| compound | symmetry | case | theory | remark | result | observed |
|---|---|---|---|---|---|---|
| AsC2Hf4Te | P-6m2 | - | SevenNet-l3i5 (machine-learned potential) | - | K_0 167 GPa | - |
| Hg2Na2SeTe | C2/m | - | HSE06 | doubtful: it relaxed to a cell whose proportions differ from the given one's by over 8% | computed E_gap 1.95 eV | - |
| BiBrCdS2 | C2/m | - | r2SCAN | - | highest Γ-point phonon frequency of the simulation cell 303.0 1/cm | - |
| Cs2NaFeCl6 double perovskite | Fm-3m | +1.5% shear strain between [001] and [110] | PBEsol | without LO-TO splitting | highest-frequency Γ mode without LO–TO splitting 285 1/cm | unstrained Cs2NaFeCl6 (Fm-3m): highest zone-centre phonon = 299.7 cm⁻¹ (single crystal, 110 K, polarised Raman scattering) |
| Ni4Pd | I4/m | - | r2SCAN | - | DOS within ~0.4 eV of E_F 1.182 states/eV per atom; spin polarization ratio near the Fermi energy -75.09 %; highest Γ-point phonon frequency of the simulation cell 273.0 1/cm; maximum local spin moment 0.831 μ_B | - |
| GeHfO4 | I41/amd | - | PET-OMat-S (machine-learned potential) | - | lattice thermal conductivity (κ_xx + κ_yy + κ_zz)/3 at 300 K 11.00 W/mK; κ_L (⊥ c, 300 K) 10.19 W/mK; lattice contribution to the c-axis thermal conductivity at 300 K 12.63 W/mK; isotopically pure lattice thermal conductivity κ_pure at 300 K, averaged over x, y and z 11.09 W/mK | - |
| BiCu2LiS4 | I-42m | biaxial ε_∥ = -1.5%, (001) plane | r2SCAN | - | DOS within ~0.2 eV of E_F 0.438 states/eV per atom; strain energy E_s 1.592 meV/atom; average in-plane stress (tensile positive) -0.796 GPa | - |
| CdHgMgS4Zn | Pm | - | PBEsol | - | unit cell dimension a 5.667 angstrom; b-axis length 4.007 angstrom; cell length c 8.038 angstrom; mass density 4.830 g/cc; mean distance to the closest neighbouring atom 2.405 angstrom; angle β between the conventional lattice vectors a and c 90.00 ° | - |
| CoHf2 | I4/mcm | - | CHGNet 0.3.0 (machine-learned potential) | - | highest Γ-point phonon frequency of the simulation cell 117.2 1/cm | - |
| AlGaO3SZn | P1 | - | HISS | - | K_0 100 GPa | - |
| ClK | - | - | PBEsol | - | computed direct band gap 5.108 eV | optical gap = 7.8 eV (lowest absorption peak) |
| BMg3N3 | P4/mmm | uniaxial [001] strain of +1.2% | r2SCAN | without LO-TO splitting | highest-frequency Γ mode without LO–TO splitting 1767 1/cm | - |
| InSn3 | I4/mmm | - | MACE-MPA-0 (machine-learned potential) | - | G_H 6.52 GPa; VRH-averaged elastic modulus E 18.64 GPa; elastic stiffness c11 45.95 GPa; elastic stiffness c12 41.59 GPa; elastic stiffness c13 42.02 GPa; elastic stiffness c33 46.86 GPa | - |
| AgCuAl2O4 | P-6m2 | -3.6% biaxial strain in the (0001) plane, other dimensions held | r2SCAN+rVV10 | - | strain energy E_s 38.16 meV/atom; average in-plane stress (tensile positive) -17.84 GPa | - |
| Cs6OPo2 | P-3m1 | - | r2SCAN | - | lowest zone-center optical phonon frequency (negative if imaginary) 24.23 1/cm; relative permittivity ε_r (electronic contribution, averaged over directions) 4.294; static refractive index n(0) averaged over directions 2.072 | - |
| AlBrHgS | P3m1 | - | vdW-DF3-opt2 | doubtful | electron effective mass 0.26 m_0 | - |
| CaGeO3 perovskite | Pnma | uniaxial [001] strain of +1% | r2SCAN | - | unit cell dimension a 5.276 angstrom; b-axis length 7.422 angstrom; cell length c 5.314 angstrom; mass density 5.130 g/cc; mean distance to the closest neighbouring atom 1.984 angstrom; shortest O–neighbor distance in the first coordination shell 1.892 angstrom | CaGeO3 (Pnma): a = 5.27, b = 7.447, c = 5.261 Å (single crystal, 295 K, single-crystal X-ray diffraction, on the paper's own axes); unstrained CaGeO3 (perovskite, Pnma): density = 5.17 g/cm³ |
| As3MgO6Rb | R3 | - | r2SCAN | - | electron effective mass 0.96 m_0 | - |
| BiO2Y2 | I4/mmm | - | SCAN+rVV10 | - | DOS within ~0.2 eV of E_F 0.114 states/eV per atom | - |
| TeAsCl | P63mc | - | rVV10 | - | volume 27.6 A^3/atom | - |
| NaRhS2 | P-3m1 | uniaxial [11-20] strain of -1% | SevenNet-0 (machine-learned potential) | - | strain energy E_s 0.393 meV/atom; axial stress under uniaxial loading (tensile positive) -0.677 GPa | - |
| AlN2Ti3 MAX phase | - | - | r2SCAN+D3(BJ) | - | formation energy -1.56 eV/atom | - |
| F6MoPb | R-3 | - | PBEsol | - | mean distance to the closest neighbouring atom 2.017 angstrom; average Pb-site bond length (6 nearest neighbors) 2.447 angstrom | - |
| HfTiZnIn | P4mm | -1.2% biaxial strain in the (001) plane | rev-vdW-DF2 | - | DOS within ~0.2 eV of E_F 0.972 states/eV per atom; ⟨v_F⟩ 2.738 10⁵ m/s; strain energy E_s 2.604 meV/atom; average in-plane stress (tensile positive) -1.904 GPa | - |